| Compound | Space group | Case | Theory | Result | experiment |
|---|---|---|---|---|---|
| AlN$_{3}$SiSr | #26 | - | an estimate of Ce³⁺'s light (r2SCAN+U ΔSCF and a learned potential's force constants, scaled to measurement) | predicted energy of the 5d–4f luminescence of Ce³⁺ 2.29 eV | - |
| InLa$_{2}$Te | #63 | - | r2SCAN+rVV10 | formation energy from the elements -1.25 eV atom⁻¹ | - |
| FeO$_{8}$P$_{2}$SrZn | #2 | - | HSE | theoretical energy band gap 3.79 eV | - |
| FeZn7 | Pm-3 | - | r²SCAN | formation energy from the elements 0.15 eV atom⁻¹ | - |
| CaRh2Sn2 | P4/nmm | - | r²SCAN | bulk modulus B 106 GPa | - |
| BaFMnSb | #129 | - | r2SCAN+rVV10 | volumetric mass density 5.72 g cm⁻³; ΔE vs. competing phases -44 meV/atom; cohesive energy of the solid 4.44 eV atom⁻¹ | - |
| rocksalt zirconium monocarbide (100) surface | #225 | - | RPBE | adsorption energy of atomic carbon at the GGA-RPBE level 2.30 eV | - |
| BiPd$_{6}$Tm | #123 | - | r²SCAN | formation energy from the elements -0.60 eV atom⁻¹ | - |
| TlNO3-III | Pnma | - | HSE06 with spin-orbit coupling where it matters, at 300 K | electron density-of-states effective mass (HSE06) 4.56 m_0 | - |
| Nb$_{2}$S | #12 | - | r2SCAN+rVV10 | shear modulus G 64 GPa; Young modulus 167 GPa | - |
| rubidium scandium double tungstate | #164 | neutral V$_\text{W}$ center, under tungsten-rich conditions | r²SCAN | energy of formation 13.00 eV | - |
| trirutile-type nickel tantalate | - | - | r2SCAN+U+rVV10 | maximum local moment m$_{max}$ 1.71 μB; magnetisation μ$_{0M}$ 0.00 T; energy change from FM to the most stable non-FM ordering -4 meV per magnetic atom | ordered moment = 1.6 μB (for Ni, 1.5 K, neutron powder diffraction) |